How well do first-principles methods describe Na2UMo2O10 (P212121)?

Volume. Calculations give 16.47 Å³/atom with r2SCAN. Measurements give 16.39 Å³/atom (diffraction).